Calculated properties

When MgW4AlC2 (space group P-6m2) is calculated with MACE-MPA-0 (machine-learned potential) (remark: without LO-TO splitting), the ω$_{max}$(Γ) is 413 cm-1.
When Mg5SSeTe3 (space group R3m) is calculated with r2SCAN meta-GGA (remark: without LO-TO splitting), the ω$_{max}$(Γ) is 371 cm-1.
We ran SevenNet-0 (machine-learned potential) on Mo$_2$N$_4$NbZr (space group P4/mmm, no. 123) (remark: without LO-TO splitting) and found that its ω$_{max}$(Γ) is 426 cm-1.
When LiLa2AuO2Te2 (space group P-4m2) (+1.5% biaxial strain in the (001) plane, other dimensions held) is calculated with r2SCAN meta-GGA (remark: without LO-TO splitting), the ω$_{max}$(Γ) is 396 cm-1.
When As$_5$In$_6$N (space group P31m, no. 157) ((10$\bar{1}$0) in-plane biaxial strain of +1%, no out-of-plane cell relaxation) is calculated with r2SCAN meta-GGA (remark: without LO-TO splitting), the ω$_{max}$(Γ) is 467 cm-1.
When MgS (space group F$\bar{4}$3m, no. 216) is calculated with r2SCAN meta-GGA (remark: without LO-TO splitting), the ω$_{max}$(Γ) is 336 cm-1. As measured, MgS (Fm-3m) has a highest zone-centre phonon of 240 cm⁻¹ (infrared spectroscopy).
We ran DFT (PBEsol) on Cu2HgSnTe4 (space group I-42m) (+2.25% biaxial strain in the (001) plane, other dimensions held) (remark: without LO-TO splitting) and found that its ω$_{max}$(Γ) is 172 cm-1.
We ran rigid-ion Morse (force field) on MgO$_3$Sn (space group P2$_1$/m, no. 11) (-2.4% strain along the [010] axis, no transverse cell relaxation) (remark: without LO-TO splitting) and found that its ω$_{max}$(Γ) is 797 cm-1.
We ran SevenNet-l3i5+D3(BJ) (machine-learned potential) on B$_2$PSb (space group R3m, no. 160) (+2% uniaxial strain parallel to [11$\bar{2}$0]) (remark: without LO-TO splitting) and found that its ω$_{max}$(Γ) is 716 cm-1.
We ran DFT (PBEsol) on MnO$_3$Sr$_2$ (space group Immm, no. 71) (+1% strain along the [010] axis, no transverse cell relaxation) (remark: without LO-TO splitting) and found that its ω$_{max}$(Γ) is 516 cm-1.
When MoNi4 (space group I4/m) is calculated with HSE06 hybrid DFT (remark: without LO-TO splitting), the ω$_{max}$(Γ) is 262 cm-1.
We ran r2SCAN meta-GGA on Cd$_3$STe$_2$ (space group P6$_3$mc, no. 186) (remark: without LO-TO splitting) and found that its ω$_{max}$(Γ) is 281 cm-1.
We ran PET-OMAD-S (machine-learned potential) on NbTi (space group Fd$\bar{3}$m, no. 227) (remark: without LO-TO splitting) and found that its ω$_{max}$(Γ) is 226 cm-1.
We ran DFT (PBEsol) on Cd$_2$S$_3$Sr (space group Immm, no. 71) (remark: without LO-TO splitting) and found that its ω$_{max}$(Γ) is 280 cm-1.
When Al$_2$In$_3$P$_3$Sb$_2$ (space group R3m, no. 160) is calculated with DFT (PBEsol) (remark: without LO-TO splitting), the ω$_{max}$(Γ) is 421 cm-1.
We ran r2SCAN meta-GGA on Mg2Ge2PBi3 (space group C2) (+2.25% shear strain between [001] and [010]) (remark: without LO-TO splitting) and found that its ω$_{max}$(Γ) is 348 cm-1.
When GeI$_2$SeSr$_4$ (space group P2/m, no. 10) is calculated with DFT (PBEsol) (remark: without LO-TO splitting), the ω$_{max}$(Γ) is 169 cm-1.
We ran HISS on HgPtTi (space group P4/nmm, no. 129) (remark: without LO-TO splitting) and found that its ω$_{max}$(Γ) is 272 cm-1.
We ran MACE-MPA-0 (machine-learned potential) on Al$_2$AuCu$_5$ (space group I4/mmm, no. 139) (remark: without LO-TO splitting) and found that its ω$_{max}$(Γ) is 296 cm-1.
We ran PET-OMat-S (machine-learned potential) on Fe2GaC (space group C2/m) (remark: not the ground state; without LO-TO splitting) and found that its ω$_{max}$(Γ) is 644 cm-1.
We ran N12 on RuTiV$_2$ (space group F$\bar{4}$3m, no. 216) (at a pressure of 9 GPa) (remark: without LO-TO splitting) and found that its ω$_{max}$(Γ) is 310 cm-1.
We ran r2SCAN meta-GGA on Ti2ZnAl3 (space group R-3m) (remark: doubtful: a missing or small moment may come from starting with too little spin, or none; without LO-TO splitting) and found that its ω$_{max}$(Γ) is 545 cm-1.
We ran r2SCAN+D3(BJ)-ATM on La$_2$LuO$_6$Sc (space group P$\bar{6}$m2, no. 187) (remark: without LO-TO splitting) and found that its ω$_{max}$(Γ) is 655 cm-1.
We ran DFT (PBEsol) on C$_2$MoN$_4$Zr$_5$ (space group P$\bar{6}$m2, no. 187) (remark: without LO-TO splitting) and found that its ω$_{max}$(Γ) is 689 cm-1.
When In$_3$SbSe$_2$ (space group I4/mmm, no. 139) is calculated with HSE06 hybrid DFT (remark: without LO-TO splitting), the ω$_{max}$(Γ) is 157 cm-1.
When Al$_3$As$_3$Ga$_2$Sb$_2$ (space group Cm, no. 8) (ε$_{biax}$ = -0.5% in the (001) plane) is calculated with PET-OMAD-S (machine-learned potential) (remark: without LO-TO splitting), the ω$_{max}$(Γ) is 348 cm-1.
When HfTe (space group I4$_1$md, no. 109) is calculated with DFT-LDA (remark: without LO-TO splitting), the ω$_{max}$(Γ) is 189 cm-1.
When AgO$_2$Sr (space group P4/mmm, no. 123) (+1.6% uniaxial strain parallel to [001]) is calculated with r2SCAN meta-GGA (remark: without LO-TO splitting), the ω$_{max}$(Γ) is 565 cm-1.
We ran HSE06 hybrid DFT on Ga6Si5 (space group R-3c) (on the lattice of Al6Si5) (remark: without LO-TO splitting) and found that its ω$_{max}$(Γ) is 421 cm-1.
When Ga4BSb5 (space group I-4m2) is calculated with DFT (PBEsol) (remark: without LO-TO splitting), the ω$_{max}$(Γ) is 467 cm-1.
When GaAlN2 (space group P-4m2) is calculated with DFT (PBEsol) (remark: without LO-TO splitting), the ω$_{max}$(Γ) is 767 cm-1.
We ran HSE06 hybrid DFT on GeMoSi (space group P3$_2$12, no. 153) (remark: without LO-TO splitting) and found that its ω$_{max}$(Γ) is 369 cm-1.